Compound	Symmetry	System	experimental value	Theory	Calculated band gap [eV]
rhombohedral Al3GaO6	No. 148	R-3 order with 50% unlike pairs	Al3GaO6 (alloy, R-3c): band gap 7.88 eV (film, XPS energy-loss onset)	revPBE+D3(BJ)	4.59